Computed values

- HfFeLiO₄ in I4̄m2: PBE0 theoretical electronic band gap 4.78 eV
- MgBaAsCl in P4/nmm: PBEsol theoretical electronic band gap 0.00 eV
- HfZrO4 in P21/c, +3% biaxial strain in the (001) plane: PBEsol theoretical electronic band gap 3.51 eV
- ordered BaZr₀.₅Ti₀.₅O₃ in Fm3̄m: SCAN theoretical electronic band gap 2.76 eV; vs experimental value: BaZr0.5Ti0.5O3 (alloy, Pm-3m): band gap 3.3 eV (diffuse reflectance)
- ordered Sb₂Te₀.₇₅Se₂.₂₅ in Pm, under uniaxial strain of +1% in the [010] direction, other dimensions fixed: PBE+D3(BJ) theoretical electronic band gap 0.51 eV
- tin (Sn) in P4₃2₁2: PBE theoretical electronic band gap 0.00 eV; vs experimental value: Sn (α, Fd-3m): band gap 0.0 eV (0 K)
- PbCuZr in P6₃/mmc: PBE theoretical electronic band gap 0.00 eV
- Rb₂GeSe₃ in C2/m, (001) in-plane biaxial strain of +3%: LDA theoretical electronic band gap 1.41 eV
- LiNbO3 in C2/m: HSE06@PBE theoretical electronic band gap 5.61 eV; vs experimental value: LiNbO3 (R3c): optical gap 3.8 eV (single crystal, onset of fundamental absorption, approximate)
- LaCuK₂Cl₆ in Fm3̄m, 8 GPa: revPBE theoretical electronic band gap 2.64 eV
- Si5CGe4 in R3m, +2% uniaxial strain along [0001], other dimensions held: r2SCAN theoretical electronic band gap 0.00 eV
- YNbO2Se2 in P-4m2: HSE06 theoretical electronic band gap 0.48 eV
- Ni3SeO6 in R3, +1% biaxial strain in the (10-10) plane: PBEsol (remark: not the ground state) theoretical electronic band gap 0.00 eV
- wurtzite aluminum nitride in P6₃mc, -0.8% [0001] uniaxial strain: GW (G₀W₀@PBE) theoretical electronic band gap 5.55 eV; vs experimental value: unstrained AlN (hexagonal, P63mc): band gap 5.9 eV (293 K)
- LaAgO2 in R-3m: PBEsol theoretical electronic band gap 2.97 eV
- lanthanum indate (LaInO₃) in R3̄c, +1% [0001] uniaxial strain: PBEsol theoretical electronic band gap 2.97 eV
- AlNbTiC in P6̄m2, P6̄m2-type order, 0% pairs of dissimilar atoms: PBE theoretical electronic band gap 0.00 eV
- cesium lead chloride (CsPbCl₃) in I4/mcm: optB86b-vdW theoretical electronic band gap 2.38 eV
- K2TeCl6 in Fm-3m: HSE06@PBE theoretical electronic band gap 3.00 eV
- B₄AlSb₅ in Imm2: PBE (remark: doubtful: the gap is so narrow that the bands may be crossed or inverted) theoretical electronic band gap 0.13 eV
- AlGaNiRu in P4mm, (001) in-plane biaxial strain of -3%: PBE theoretical electronic band gap 0.00 eV
- cubic strontium stannate, in the BaSnO₃ lattice: PBE theoretical electronic band gap 0.89 eV; vs experimental value: unstrained SrSnO3 (Pnma): band gap 3.88 eV (powder, optical absorption edge)
- TlSbO₃ in R3̄: PBEsol theoretical electronic band gap 2.39 eV
- ordered Ge₀.₈₇₅Sn₀.₁₂₅ in P3m1: LDA theoretical electronic band gap 0.00 eV; vs experimental value: Ge0.875Sn0.125 (alloy, Fd-3m): band gap 0.49 eV (film, 4 K, photoluminescence peak)